First-principles data

monoclinic La2AgAuO4 (P2), 2 + 2 superlattice
functional: SevenNet-0+D3(BJ) (machine-learned potential)
formation energy: -2.22 eV per atom

chalcopyrite CuInS2 (I-42d)
functional: PBEsol
average volume per atom: 20.8 Å³ per atom
observed: volume 21.22 Å³/atom (diffraction)

HfRh2AsP (P-3m1), 2 + 2 superlattice
functional: PET-OMat-S (machine-learned potential)
bulk modulus B: 160 GPa

orthorhombic TiPdAu (Cmmm), 1 + 1 superlattice
functional: WC
calculated bandgap energy: 0.00 eV

tetragonal TaNbAu6Zn4 (P4/mmm), 2 + 2 superlattice
functional: r2SCAN
electronic density of states near the Fermi level (within about 0.4 eV): 0.385 states/eV per atom

tetragonal MnFeAl4 (P4/mmm)
functional: PBEsol
polycrystalline transverse sound velocity: 4.655 km s⁻¹
θ_D from elastic constants: 657.1 K

monoclinic Sn2CdGeSeSTe2 (Pm), 1 + 1 superlattice
functional: rev-vdW-DF2
average volume per atom: 27.7 Å³ per atom

Sb2S2Te, sheet
functional: HSE06+D3
calculated min. direct gap: 1.638 eV

NaSrZnBi (F-43m)
functional: PET-MAD-S 1.6 (machine-learned potential)
average volume per atom: 29.9 Å³ per atom

Cs2AuCuTe2 (C2/m)
functional: PET-OMat-S+D3(BJ) (machine-learned potential)
Voigt–Reuss–Hill shear modulus: 4.00 GPa
Hill-averaged Young's modulus: 10.71 GPa
highest Γ-point phonon frequency of the simulation cell: 260.2 cm^-1
Poisson's ratio (Voigt–Reuss–Hill average): 0.339
polycrystalline longitudinal sound velocity: 1.778 km s⁻¹
polycrystalline transverse sound velocity: 0.877 km s⁻¹

orthorhombic CoNiFeCu (Pmm2), 1 + 1 superlattice
functional: r2SCAN
total magnetic moment per atom: 1.32 μ_B/atom

tetragonal Pt6AgAu (P4/mmm), 2 + 2 superlattice
functional: PBEsol
formation energy: 0.03 eV per atom

orthorhombic Hf4Co2NiPd (Pmm2), 1 + 1 superlattice
functional: PET-OMat-S (machine-learned potential)
bulk modulus B: 152 GPa

orthorhombic TaNi3AlGa (Pmmm), 2 + 2 superlattice
functional: PBEsol
electronic density of states near the Fermi level (within about 0.4 eV): 0.667 states/eV per atom

LaRhPdBiAs (P4/nmm)
functional: MACE-MPA-0 (machine-learned potential)
elastic stiffness c44: 21.48 GPa
highest Γ-point phonon frequency of the simulation cell: 209.7 cm^-1
Poisson's ratio (Voigt–Reuss–Hill average): 0.371
polycrystalline longitudinal sound velocity: 3.584 km s⁻¹
polycrystalline transverse sound velocity: 1.623 km s⁻¹
θ_D from elastic constants: 194.5 K

cubic NdCd (Pm-3m)
functional: HISS
remark: doubtful: the run may have ended in a false, metastable or unconverged electronic or spin state
total magnetic moment per atom: 2.09 μ_B/atom

Ni2C (P63/mmc)
functional: LDA
electronic density of states near the Fermi level (within about 0.4 eV): 0.269 states/eV per atom

rhombohedral Sc4CoZnAlGa (R3m), 1 + 1 superlattice
functional: r2SCAN
total magnetic moment per atom: 0.08 μ_B/atom

Hg3ZnSe2Te2 (P3m1)
functional: WC
average volume per atom: 30.1 Å³ per atom

orthorhombic Ag3Sn (Imm2)
functional: r2SCAN
average volume per atom: 19.0 Å³ per atom
observed: Ag3Sn (Pmmn): volume 18.49 Å³/atom (diffraction)

NiPdAl (P4/nbm), 2 + 2 superlattice
functional: HSE06
formation energy: -0.50 eV per atom

orthorhombic CsAuHgTe2 (Cmme)
functional: PBEsol
calculated bandgap energy: 0.66 eV

monoclinic Cu3Ag3Sn2 (P21/m), 2 + 2 superlattice
functional: PET-OMat-S (machine-learned potential)
formation energy: 0.02 eV per atom

Ir2PtNi (I-4m2)
functional: PBEsol
elastic stiffness c33: 504.5 GPa
elastic stiffness c44: 186.3 GPa
highest Γ-point phonon frequency of the simulation cell: 225.7 cm^-1
Poisson's ratio (Voigt–Reuss–Hill average): 0.294
polycrystalline longitudinal sound velocity: 5.199 km s⁻¹
polycrystalline transverse sound velocity: 2.806 km s⁻¹

orthorhombic BaSrMg6Ag4 (Pmmm), 1 + 1 superlattice
functional: PET-OMat-S (machine-learned potential)
bulk modulus B: 36 GPa

tetragonal Ba8PbGeP2 (P4/mmm), 2 + 2 superlattice
functional: r2SCAN
crystallographic density D_x: 4.746 g/cm3
average nearest-neighbour interatomic distance: 3.405 angstrom
unit-cell parameter a: 5.632 angstrom
lattice constant c: 31.77 angstrom
average bond length from Ge to its 8 closest atoms: 3.451 angstrom
average bond length from Pb to its 8 closest atoms: 3.567 angstrom

tetragonal VCr2 (I4/mmm)
functional: RPA@r2SCAN
formation energy: -0.06 eV per atom

monoclinic MoFe3Co (Cm)
functional: EAM (force field)
bulk modulus B: 183 GPa

ScGaInAlN4 (P1), 2 + 2 superlattice
functional: DD-r2SCANH
remark: doubtful: the cells may differ in a second way, such as a distortion that only some of them made, so their differences needn't come from the stated change
absorption edge at α = 10 μm⁻¹: 4.572 eV

orthorhombic Ti4Zn2ON (Amm2), 1 + 1 superlattice
functional: PBEsol
formation energy: -1.33 eV per atom

ZnGaPO (Pmc21)
functional: MACE-MPA-0 (machine-learned potential)
bulk modulus B: 96 GPa

tetragonal ordered InSe0.5S0.5 (P4/nmm), 2 + 2 superlattice
functional: LDA
calculated bandgap energy: 0.00 eV